Simulation summary

- TaNb₃P₄ [P1], neutral interstitial phosphorus (Pᵢ), 24-atom simulation cell: DFT (PBE) calculated highest occupied to lowest unoccupied eigenvalue gap 0.000 eV
- SiGe₇ [P3m1], arsenic replacing silicon (As_Si), 1 of 4 replaced: GFN1-xTB (tight binding) calculated highest occupied to lowest unoccupied eigenvalue gap 0.000 eV
- ZnGeP2 [P-4m2], S substituting for P, 1 in 16: DFT (r2SCAN) calculated highest occupied to lowest unoccupied eigenvalue gap 0.000 eV
- Ga2AlAsSb2 [P3m1], Sn substituting for Al, 1 in 4: MS2 calculated highest occupied to lowest unoccupied eigenvalue gap 0.000 eV
- InGaSe₂ [P-3m1], germanium replacing gallium (Ge_Ga), 1-in-8 doping, with -1.2% equibiaxial strain parallel to (0001): DFT-LDA (remark: doubtful: the moment doesn't fit the electron count, so bands are partly filled on this k-mesh) calculated highest occupied to lowest unoccupied eigenvalue gap 0.000 eV
- Si₂GeO₆ [C2], nitrogen replacing oxygen (N_O) (site 1 of 3), doped with 16.7% nitrogen: hybrid DFT (HSE06) calculated highest occupied to lowest unoccupied eigenvalue gap 2.891 eV, net magnetic moment of the simulation cell (spin only) 1 μ_B, max. atomic spin moment ms 0.602 μ_B
- ZrTiO4 [Pmc21], P substituting for O (next to 1 Ti and 2 Zr), 1 in 16: RPBE calculated highest occupied to lowest unoccupied eigenvalue gap 0.701 eV
- CdHgSTe [P3m1]: DFT (PBEsol) calculated highest occupied to lowest unoccupied eigenvalue gap 0.000 eV
- Hf₃TiS₅Se₃ [P3m1]: optB86b-vdW calculated highest occupied to lowest unoccupied eigenvalue gap 0.106 eV
- In₇AlN₈ [P-42m], mercury replacing indium (Hg_In) (site 3 of 4), doped with 14.3% mercury: DFT-LDA calculated highest occupied to lowest unoccupied eigenvalue gap 0.000 eV
- SnGe [P3m1]: DFT (PBE) calculated highest occupied to lowest unoccupied eigenvalue gap 0.000 eV
- orthorhombic perovskite BaPbO₃, neutral oxygen vacancy (V_O) (5-fold site), 30-atom simulation cell: PBE+D3(BJ) calculated highest occupied to lowest unoccupied eigenvalue gap 0.000 eV
- InAs [Imm2], Si substituting for In, under +2.25% of biaxial strain in the (110) plane, 1 in 16: vdW-DF-C09 calculated highest occupied to lowest unoccupied eigenvalue gap 0.000 eV
- Mg2CdO3 [P-3m1], N substituting for O (next to 3 Cd and 3 Mg), 1 in 12: hybrid DFT (HSE06) calculated highest occupied to lowest unoccupied eigenvalue gap 0.000 eV
- zinc-blende GaAs [F-43m]: DFT (PBE) calculated highest occupied to lowest unoccupied eigenvalue gap 0.164 eV, calculated widest DOS gap near the Fermi level EF 0.281 eV; vs lab value: band gap = 1.42 eV (298 K, direct)
- InGaN₂ [R3m], neutral antisite indium on the gallium sublattice (In_Ga), 28-atom simulation cell: DFT (PBEsol) calculated highest occupied to lowest unoccupied eigenvalue gap 0.161 eV, calculated widest DOS gap near the Fermi level EF 0.234 eV; vs lab value: In0.5Ga0.5N (alloy, wurtzite, P63mc): band gap = 1.75 eV (film, 295 K, optical absorption)
- AlPO4 [I-4], neutral P vacancy, under -1% of biaxial strain in the (001) plane, 48-atom cell: HSE06@PBE calculated highest occupied to lowest unoccupied eigenvalue gap 3.028 eV, net magnetic moment of the simulation cell (spin only) 5 μ_B, max. atomic spin moment ms 0.754 μ_B
- In₃GaN₃As [P3m1], neutral gallium vacancy (V_Ga), 32-atom simulation cell: HSEsol calculated highest occupied to lowest unoccupied eigenvalue gap 0.000 eV
- InAlAsBi [Pm], neutral interstitial arsenic (Asᵢ), 32-atom simulation cell: DFT (PBE) calculated highest occupied to lowest unoccupied eigenvalue gap 0.000 eV
- SnGe₄Si₇ [P1], neutral silicon vacancy (V_Si) (site 6 of 7), 24-atom simulation cell: DFT-LDA calculated highest occupied to lowest unoccupied eigenvalue gap 0.000 eV
- In5P2As3 [Cm]: SCAN calculated highest occupied to lowest unoccupied eigenvalue gap 0.000 eV
- Sn2S3Se [Imm2], As substituting for S (site 2 of 3), 1 in 12: DFT (PBEsol) calculated highest occupied to lowest unoccupied eigenvalue gap 0.000 eV
- Ga₂AlSb₃ [P3m1], zinc replacing gallium (Zn_Ga) (site 1 of 2), doped with 25% zinc: DFT (r2SCAN) calculated highest occupied to lowest unoccupied eigenvalue gap 0.000 eV
- HfTe₃, neutral hafnium vacancy (V_Hf) in a sheet, 32-atom simulation cell: DFT (PBE) calculated highest occupied to lowest unoccupied eigenvalue gap 0.000 eV